Benchmark for MgNd2Ni2 (P4/mbm)

### Lattice constant a
| source | value | notes |
|---|---|---|
| PBE | 7.487 Å | calculated |
| PBEsol | 7.338 Å | calculated |
| measured | 7.525 Å | X-ray diffraction |

### Lattice constant c
| source | value | notes |
|---|---|---|
| PBE | 3.884 Å | calculated |
| PBEsol | 3.756 Å | calculated |
| measured | 3.823 Å | X-ray diffraction |